DFT results

According to PET-MAD-S 1.6 (machine-learned potential), Cu$_3$PAs (space group P$\bar{6}$m2) has a cell volume per atom of 17.1 Å3/atom.
At the DFT (PBE) level, GaAlNAs (space group Pmm2) (+5.4% shear deformation between [001] and [100]) shows an electronic density of states near the Fermi level (within about 0.2 eV) of 0.168 states/eV per atom, a Fermi-surface average of v$_F$ of 4.720 10⁵ m/s, a ΔE vs. the undeformed cell of 10.58 meV atom⁻¹ and a shear stress τ of 3.776 GPa.
At the MACE-MPA-0 (machine-learned potential) level, GeS (space group R3m) ((0001) biaxial strain, ε = -4.5%) (remark: doubtful: it relaxed to a cell whose proportions differ from the given one's by over 8%) shows a cell volume per atom of 21.2 Å3/atom. Experimentally, unstrained GeS (Pnma) has a volume of 20.54 Å³/atom (diffraction).
At the DFT (LDA) level, lead oxide (PbO) (space group Pmn2$_1$) ((010) biaxial strain, ε = +1.6%) (remark: doubtful; without LO-TO splitting) shows a highest optical phonon frequency at Γ of 411 cm^-1.
According to DFT (r2SCAN), InGa$_2$BP$_4$ (space group P3m1) has a formation energy of -0.20 eV/atom.
According to DFT (r2SCAN), Heusler LiPd$_2$Si has a cell volume per atom of 12.9 Å3/atom.
According to AM05, intermetallic AuPtCd$_2$Pb$_2$ (space group F222) has a bulk modulus of 74 GPa.
According to DFT (r2SCAN), hexagonal GaN has a lattice parameter a of 3.183 Å, a cell length c of 5.184 Å, a density ρ of 6.114 g/cm³ and an average nearest-neighbor distance ⟨d$_{NN}$⟩ of 1.946 Å. When it is measured, a = 3.189, c = 5.185 Å (hexagonal) and the density is 6.15 g/cm³ (298 K).
At the r2SCAN+rVV10 level, Bi$_2$Sr$_2$MgCu$_2$O$_8$ (space group I4/mmm) shows a computed energy gap of 0.00 eV.
According to DFT (PBE), nickel tantalum silicide (Ni$_2$TaSi) (space group P4mm) (remark: without LO-TO splitting) has a highest optical phonon frequency at Γ of 330 cm^-1.
At the DFT (r2SCAN) level, In$_2$Al$_2$S$_5$O (space group C2) shows a computed smallest valence-to-conduction band gap at the same k-point of 1.222 eV.
At the HSE03 level, Hf$_2$ZrSi$_3$O$_{12}$ (space group P1) shows a computed smallest valence-to-conduction band gap at the same k-point of 6.151 eV.